| Compound | Space group | System | Functional | Remark | Result | experimental value |
|---|---|---|---|---|---|---|
| Ba₃SiS | P3m1, no. 156 | under 2 GPa pressure | PBEsol | doubtful | volume per atom 33 Å^3/atom | - |
| MgTi intermetallic | R3̄m, no. 166 | keeping the MgHf lattice | LDA | - | frequency of the lowest Γ-point optical mode (negative values denote imaginary frequencies) 105.2 cm-1 | - |
| VPtSe₄ (vanadium platinum selenide) | P2/m, no. 10 | under 6 GPa pressure | PBE | - | electronic DOS in a window of about ±0.2 eV centered on the Fermi energy 0.481 states/eV per atom; degree of spin polarisation around E_F 56.95 %; maximum local spin moment 1.265 μB | - |
| GeSi3O8 | P2/m | - | PBE0@PBE | - | computed E_g (direct) 6.272 eV | - |
| chalcopyrite ZnGeP₂ | I4̄2d, no. 122 | - | PBE | - | volume per atom 20 Å^3/atom | volume 20.05 Å³/atom (diffraction) |
| Fe₂Co₂Pt₃ intermetallic | I4mm, no. 107 | - | PBE | - | magnetization M 1.5 μB/atom | - |
| Be2C | Fm-3m | -1.5% uniaxial strain along [111] | WC | - | hole conductivity effective mass (directional harmonic mean) 0.312 mₑ | - |
| AlGaAsP | I2₁2₁2₁, no. 24 | - | PET-OMAD-S (machine-learned potential) | - | Debye temperature from elastic constants 380.1 K | - |
| GeBi₃SbTe₇ | P3m1, no. 156 | - | r²SCAN+rVV10 | - | hole conductivity effective mass (directional harmonic mean) 0.154 mₑ | - |
| TiNb₂TaC₄ (titanium niobium tantalum carbide) | P2/m, no. 10 | +4.5% [100] uniaxial strain | PBE | - | electronic DOS in a window of about ±0.2 eV centered on the Fermi energy 0.358 states/eV per atom; strain energy 30.21 meV/atom; uniaxial stress (tension positive) 19.49 GPa | - |
| CrWS₂Se₂ | P3m1, no. 156 | (0001)-plane biaxial strain: -3% | vdW-DF-cx | - | computed bandgap energy 0.4 eV | - |
| LuBiAl₂O₆ (lutetium bismuth aluminum oxide) | P4/mmm, no. 123 | - | LDA | - | frequency of the lowest Γ-point optical mode (negative values denote imaginary frequencies) -145.5 cm-1 | - |
| Os2MgZn4Ga | R-3m | - | PBEsol | doubtful: it includes the strain energy of another functional's geometry | formation enthalpy 0.2 eV per atom | - |
| InSc4N5 | R-3m | - | PBEsol | - | CBM effective mass 0.36 mₑ | - |
| CuO (copper oxide) | - | 2D sheet, keeping the SnO lattice | WC | - | work function Φ 4.8 eV | - |
| PbSn₄Se₅ (lead tin selenide) | I4/mmm, no. 139 | - | optB88-vdW | - | formation enthalpy -0.5 eV per atom | - |